DFT results

- wurtzite ZnSe, +1% [11-20] uniaxial strain: rMS-RPBEl E$_{strained}$ − E$_{unstrained}$ 0.561 meV atom⁻¹, uniaxial stress σ (positive in tension) 0.715 GPa
- AlSF (space group P3m1, #156): rVV10 volume per atom 19 A^3/atom
- YMg$_2$ (space group I4/mmm, #139): DFT-PBEsol ρ$_{0λ}$ averaged over transport directions 11.22 10⁻¹⁶ Ω m², basal-plane resistivity scaling figure of merit (ρ$_{0λ}$) 10.20 10⁻¹⁶ Ω m², (ρλ)_c 14.06 10⁻¹⁶ Ω m², ν$_{VRH}$ 0.276, v$_L$ (polycrystal) 4.791 km/s, S-wave velocity of the polycrystalline material 2.665 km/s
- PbCs$_2$GeBr$_6$ (space group R-3, #148), at a pressure of 3 GPa: DFT-r2SCAN volume per atom 34 A^3/atom
- ZnLaAs (space group P3m1, #156), using the LaAuAs cell parameters: DFT-PBEsol mean distance to the closest neighbouring atom 2.748 Å, mean bond length between the Zn site and its 3 nearest neighbours 2.545 Å
- BaPbO3 (space group Imma): MACE-MPA-0 (machine-learned potential) volume per atom 16 A^3/atom; vs experiment: volume = 15.44 Å³/atom (diffraction)
- ZnPd$_2$Ta (space group P4/mmm, #123): DFT-r2SCAN resistivity ρ at 300 K 12 μΩ-cm
- scheelite-type MoSrO$_4$, +1.5% (100) biaxial strain: DFT-r2SCAN (remark: without LO-TO splitting) maximum zone-center phonon frequency (no LO-TO splitting) 900 1/cm; vs experiment: unstrained MoSrO4 (I41/a): highest zone-centre phonon = 886 cm⁻¹ (powder, FT-Raman)
- Ti2FeIr2PdAl2 (space group P-4m2): DFT-PBEsol N(E) within ~0.2 eV of E$_F$ 0.469 states/eV per atom, spin polarization ratio near the Fermi energy 30.77 %, largest local spin magnetic moment μ$_{spin}$ 0.715 μ_B
- Ca3BBiO3 (space group P63/mmc): DFT-r2SCAN electron effective mass m* 0.69 m₀
- Cd$_2$Hg$_2$S$_3$Se (space group P3m1, #156): TASK electron effective mass m* 0.12 m₀
- ReLi$_2$Br$_2$Cl$_4$ (space group P-1, #2): rVV10 (remark: not the ground state; doubtful) hole conductivity effective mass (directional harmonic mean) 1.741 m₀
- ordered Sr$_{0.25}$Ca$_{0.75}$Ge (space group Cm, #8), +2% [100] uniaxial strain: PET-OMAD-S (machine-learned potential) (remark: without LO-TO splitting) maximum zone-center phonon frequency (no LO-TO splitting) 210 1/cm
- NiSrSi (space group P4/nmm, #129): DFT-HSE06 volume per atom 24 A^3/atom
- Al$_2$AsSbO$_8$ (space group Cmmm, #65): DFT (LDA) formation energy -2.4 eV per atom
- K$_2$NaP (space group Fm-3m, #225): PET-MAD-S 1.6 (machine-learned potential) elastic stiffness c11 14.21 GPa, elastic stiffness c12 23.15 GPa, elastic stiffness c44 20.79 GPa